With r²SCAN, we obtain for Zn₃SeTe₂ in I4̄m2 an atomic volume of 26.4 Å³/atom.

With SevenNet-0 (machine-learned potential), we obtain for ZrTiH2 in Pmmm (+2% uniaxial strain along [010]) an atomic volume of 11.6 Å³/atom.

Calculations on Hf₃TaTi₂N₆ in C2/m (biaxial ε∥ = -4.5%, (001) plane) with r²SCAN yield an atomic volume of 10.2 Å³/atom.

Calculations on CuNbO₃ in R3̄c with SevenNet-0 (machine-learned potential) yield an atomic volume of 11.5 Å³/atom. Measurements on CuNbO3 (C2/m) find a volume of 13.54 Å³/atom (diffraction).

Calculations on wolframite-type ScTaO₄ with GGA-PBEsol yield an atomic volume of 11.6 Å³/atom.

Calculations on NbN in Fm-3m (at 2.5 GPa) with r²SCAN yield an atomic volume of 10.9 Å³/atom. In experiments on NbN (Fm-3m) at ambient pressure, the volume is 10.50 Å³/atom (diffraction).

Calculations on TiTaC₂ in R3̄m with GGA-PBEsol yield an atomic volume of 10.5 Å³/atom.

With GGA-PBE, we obtain for spinel CdIn₂O₄ in Fd3̄m an atomic volume of 14.5 Å³/atom. In the lab, it shows a volume of 13.75 Å³/atom (diffraction).

With MACE-MPA-0 (machine-learned potential), we obtain for PdAu2Sn in F-43m an atomic volume of 18.5 Å³/atom.

Calculations on CdCr₂As₂O₁₀ in Fddd with PBE+U yield an atomic volume of 12.1 Å³/atom.

Calculations on HfSSe in P3m1 with PBE+D3(BJ) yield an atomic volume of 22.9 Å³/atom.

Calculations on ordered AlP₀.₅As₀.₅ in P4̄m2 with PET-OMAD-S (machine-learned potential) yield an atomic volume of 21.6 Å³/atom.

Calculations on ordered ZnS₀.₅Se₀.₅ in P4̄m2 (biaxial ε∥ = +0.75%, (110) plane) with PET-OMat-S (machine-learned potential) yield an atomic volume of 22.0 Å³/atom.

With LDA, we obtain for ZrNi₅ in F4̄3m an atomic volume of 11.7 Å³/atom.

Calculations on Ge2VBiS5 in P3m1 with rVV10 yield an atomic volume of 21.7 Å³/atom.

With PBE+U, we obtain for RbLaV₂O₇ in P4/mmm an atomic volume of 13.9 Å³/atom.

Calculations on ScTlSe₂ in R3̄m (ε_[0001] = -2.4%, uniaxial) with GGA-PBE yield an atomic volume of 26.5 Å³/atom.

Calculations on Y₄AgNiO₈ in Cmmm with PBE+U yield an atomic volume of 13.2 Å³/atom.

With PET-OMat-S (machine-learned potential), we obtain for BiFe₂AlO₆ in R3 (biaxial ε∥ = -0.8%, (0001) plane) an atomic volume of 11.3 Å³/atom.

Calculations on RbScTi2O6 in I-42m (at 2.5 GPa) with r²SCAN yield an atomic volume of 11.2 Å³/atom.

With CHGNet 0.3.0+D3(BJ) (machine-learned potential), we obtain for β-Ge₃N₄ an atomic volume of 12.5 Å³/atom.

With SCAN, we obtain for Zn in P6/mmm an atomic volume of 14.5 Å³/atom. Experimentally, Zn (P63/mmc) has a volume of 15.21 Å³/atom (diffraction).

With r²SCAN, we obtain for A15 V₃Pb an atomic volume of 15.5 Å³/atom. Experimentally, it has a volume of 15.04 Å³/atom (diffraction).

With GGA-PBEsol, we obtain for Pb₄SnSe₅ in I4/mmm (biaxial ε∥ = -3%, (001) plane) an atomic volume of 26.5 Å³/atom.